At the r2SCAN+D3(BJ)-ATM level, RbK2NaBr4 [P2/m] (+1.5% biaxial strain in the (001) plane) (remark: without LO-TO splitting) shows a highest optical phonon frequency at Γ of 151 1/cm.
At the PET-OMat-S (machine-learned potential) level, NbCdGa2 [P4/mmm, #123] (lattice parameters set to HfCdGa2 values) (remark: without LO-TO splitting) shows a highest optical phonon frequency at Γ of 184 1/cm.
According to DFT-r2SCAN, In2GaAl3P6 [P-4m2, #115] (remark: without LO-TO splitting) has a highest optical phonon frequency at Γ of 457 1/cm.
According to DFT-PBEsol, TaWTi2C4 [Pmm2, #25] (remark: without LO-TO splitting) has a highest optical phonon frequency at Γ of 701 1/cm.
According to DFT-r2SCAN, Fe2CuAl3 [P4/mmm] (+1.5% uniaxial strain along [110]) (remark: doubtful: the cells may be in different spin or electronic states, so their differences needn't come from the stated change; without LO-TO splitting) has a highest optical phonon frequency at Γ of 369 1/cm.
According to DFT-PBEsol, NbRu2Pt [P4/mmm, #123] (remark: without LO-TO splitting) has a highest optical phonon frequency at Γ of 205 1/cm.
According to DFT-r2SCAN, Cd2Pb2ZnSe5 [R3m, #160] (remark: without LO-TO splitting) has a highest optical phonon frequency at Γ of 205 1/cm.
According to DFT-PBEsol, PtPd6Cu [Fm-3m, #225] (remark: without LO-TO splitting) has a highest optical phonon frequency at Γ of 251 1/cm.
At the PET-OMat-S (machine-learned potential) level, L12 FePt3 [Pm-3m, #221] (+1.6% biaxial (001) strain at constant perpendicular cell length) (remark: not the ground state; without LO-TO splitting) shows a highest optical phonon frequency at Γ of 166 1/cm.
At the PET-MAD-S 1.6 (machine-learned potential) level, Zr2AgSi [P4/mmm, #123] (remark: without LO-TO splitting) shows a highest optical phonon frequency at Γ of 342 1/cm.
According to DFT-HSE06, Fe6ZnSi [P4/mmm] (remark: without LO-TO splitting) has a highest optical phonon frequency at Γ of 301 1/cm.
At the DFT-PBEsol level, TaWN [P31m, #157] (remark: without LO-TO splitting) shows a highest optical phonon frequency at Γ of 670 1/cm.
According to HSE06+D3, AgNCO [P21/m, #11] (+2% biaxial (001) strain at constant perpendicular cell length) (remark: without LO-TO splitting) has a highest optical phonon frequency at Γ of 2296 1/cm. Measurements on unstrained AgNCO (P21/m) find a highest zone-centre phonon of 2152 cm⁻¹ (powder, FT-IR absorption).
According to DFT-HSE06, AlIn3P2AsSb [P1] (+2% uniaxial strain along [010], other dimensions held) (remark: without LO-TO splitting) has a highest optical phonon frequency at Γ of 395 1/cm.
According to r2SCAN+D3(BJ), Sb2SnSe5 [P1, #1] (remark: without LO-TO splitting) has a highest optical phonon frequency at Γ of 247 1/cm.
At the DFT-PBEsol level, ScWN3 [Ama2] (on the lattice of YWN3) (remark: without LO-TO splitting) shows a highest optical phonon frequency at Γ of 944 1/cm.
According to DFT-PBEsol, TlCu3S2 [P-3m1, #164] (remark: without LO-TO splitting) has a highest optical phonon frequency at Γ of 434 1/cm.
At the DFT-HSE06 level, Cr3Si [Pm-3n] (-3% biaxial strain in the (111) plane, other dimensions held) (remark: without LO-TO splitting) shows a highest optical phonon frequency at Γ of 491 1/cm.
According to PET-MAD-S 1.6 (machine-learned potential), RhAuCu4 [F-43m] (remark: without LO-TO splitting) has a highest optical phonon frequency at Γ of 376 1/cm.
At the DFT (LDA) level, CaSnF6 [P312, #149] (remark: without LO-TO splitting) shows a highest optical phonon frequency at Γ of 597 1/cm.
At the DFT-r2SCAN level, La6InAgZn4 [I4/mmm] (+2.4% uniaxial strain along [001]) (remark: without LO-TO splitting) shows a highest optical phonon frequency at Γ of 129 1/cm.
At the MACE-MPA-0 (machine-learned potential) level, Sc2CuAl3 [Cm, #8] (remark: without LO-TO splitting) shows a highest optical phonon frequency at Γ of 351 1/cm.
According to PET-MAD-S 1.6 (machine-learned potential), Al7P2Bi3Sb2 [R3m] (remark: without LO-TO splitting) has a highest optical phonon frequency at Γ of 420 1/cm.
According to DFT-PBEsol, Mg2CdZn2Se5 [R3m, #160] (biaxially strained by +0.5% in the (0001) plane) (remark: without LO-TO splitting) has a highest optical phonon frequency at Γ of 315 1/cm.